{"compound": "Ti2WCu6", "space_group": "No. 191", "system": "at 4.5 gigapascals", "method": "EAM (force field)", "average volume per atom [A^3/atom]": 13.4}
{"compound": "La2RhIn4Si2", "space_group": "No. 139", "method": "DFT (r2SCAN)", "average volume per atom [A^3/atom]": 24.0}
{"compound": "HfFePb2O6", "space_group": "Fm-3m", "method": "SevenNet-0 (machine-learned potential)", "average volume per atom [A^3/atom]": 13.3}
{"compound": "InAl5SbAs5", "space_group": "No. 156", "system": "at 4 gigapascals", "method": "DFT-PBEsol", "average volume per atom [A^3/atom]": 23.4}
{"compound": "ScInCS", "space_group": "P2/m", "system": "+1% uniaxial strain along [001]", "method": "PET-MAD-S 1.6 (machine-learned potential)", "average volume per atom [A^3/atom]": 16.1}
{"compound": "ordered Ta0.5Nb0.5As0.25P1.75", "space_group": "No. 1", "method": "DFT (r2SCAN)", "average volume per atom [A^3/atom]": 16.3}
{"compound": "W4Ru3Ir", "space_group": "No. 42", "method": "DFT-PBEsol", "average volume per atom [A^3/atom]": 14.6}
{"compound": "Co3Cu2Pd2Ni", "space_group": "P-4m2", "method": "MACE-MPA-0 (machine-learned potential)", "average volume per atom [A^3/atom]": 12.4}
{"compound": "Mg2Fe3Al", "space_group": "R-3m", "method": "DFT (LDA)", "average volume per atom [A^3/atom]": 13.3}
{"compound": "LaIrSiP", "space_group": "No. 129", "method": "PET-OMat-S (machine-learned potential)", "average volume per atom [A^3/atom]": 20.1}
{"compound": "HfFeAl5", "space_group": "No. 123", "method": "rMS-RPBEl", "average volume per atom [A^3/atom]": 16.1}
{"compound": "FeSe4", "space_group": "No. 12", "method": "DFT (r2SCAN)", "average volume per atom [A^3/atom]": 20.4}
{"compound": "Ta2TiMoSi4", "space_group": "No. 25", "method": "hybrid DFT (HSE06)", "average volume per atom [A^3/atom]": 15.2}
{"compound": "scheelite-type YVO4", "space_group": "I41/a", "system": "-1.2% biaxial strain in the (100) plane", "measured": "unstrained YVO4 (I41/amd): volume 13.28 Å³/atom (diffraction)", "method": "hybrid DFT (HSE06)", "average volume per atom [A^3/atom]": 11.6}
{"compound": "Mo5RuGe2", "space_group": "No. 115", "method": "r2SCAN+D3(BJ)-ATM", "average volume per atom [A^3/atom]": 14.7}
{"compound": "ThCr2Si2-type NpCo2Si2", "method": "rMS-RPBEl", "remark": "not the ground state", "average volume per atom [A^3/atom]": 14.2}
{"compound": "orthorhombic Ti3Sn", "system": "at 12 gigapascals", "method": "revTPSS", "average volume per atom [A^3/atom]": 16.1}
{"compound": "LaTaO4", "space_group": "Cmc21", "system": "-3% uniaxial strain along [100]", "measured": "unstrained LaTaO4 (Cmc21): volume 13.61 Å³/atom (diffraction)", "method": "DFT-PBEsol", "average volume per atom [A^3/atom]": 13.4}
{"compound": "Al2TaPO8", "space_group": "No. 65", "system": "at 6 gigapascals", "method": "DFT-PBEsol", "average volume per atom [A^3/atom]": 8.9}
{"compound": "CO2", "space_group": "No. 9", "measured": "CO2 (Pa-3): volume 14.82 Å³/atom (150 K, diffraction)", "method": "DFT (r2SCAN)", "average volume per atom [A^3/atom]": 7.9}
{"compound": "Ni3Sn-type Ti3In", "system": "ε_[1-100] = +1%, uniaxial", "method": "DFT-PBEsol", "average volume per atom [A^3/atom]": 17.5}
{"compound": "TlNa4Cl5", "space_group": "No. 71", "method": "hybrid DFT (HSE06)", "average volume per atom [A^3/atom]": 25.4}
{"compound": "L10-ordered PtFe", "system": "+0.8% (001) biaxial strain", "measured": "unstrained PtFe (P4/mmm): volume 13.70 Å³/atom (diffraction)", "method": "DFT-PBEsol", "remark": "not the ground state", "average volume per atom [A^3/atom]": 13.4}
{"compound": "Zr2Hf2PtSe10", "space_group": "P3m1", "system": "-0.75% uniaxial strain along [11-20]", "method": "rev-vdW-DF2", "average volume per atom [A^3/atom]": 24.2}
{"compound": "WRuCo", "space_group": "No. 194", "method": "PET-OMat-S (machine-learned potential)", "average volume per atom [A^3/atom]": 13.3}
{"compound": "NiTaF6", "space_group": "No. 12", "method": "rev-vdW-DF2", "average volume per atom [A^3/atom]": 14.1}
{"compound": "C16H6S6", "space_group": "No. 15", "measured": "volume 12.73 Å³/atom (160 K, diffraction)", "method": "HSE06+D3(BJ)", "average volume per atom [A^3/atom]": 12.5}
{"compound": "BeHgGe2P4", "space_group": "I-4", "method": "PET-OMAD-S (machine-learned potential)", "average volume per atom [A^3/atom]": 19.5}
{"compound": "C4H12P10S8", "space_group": "P-1", "system": "at 1 GPa", "method": "PET-MAD-S 1.6+D3(BJ) (machine-learned potential)", "remark": "doubtful: it relaxed to a cell whose proportions differ from the given one's by over 8%", "average volume per atom [A^3/atom]": 15.6}
{"compound": "P2O2Se", "space_group": "No. 139", "method": "MACE-MPA-0 (machine-learned potential)", "average volume per atom [A^3/atom]": 14.1}
{"compound": "SrNi3B", "space_group": "Imma", "method": "DFT-PBEsol", "average volume per atom [A^3/atom]": 14.4}
{"compound": "CsNaMnCl4Br2", "space_group": "No. 119", "method": "hybrid DFT (HSE06)", "average volume per atom [A^3/atom]": 29.8}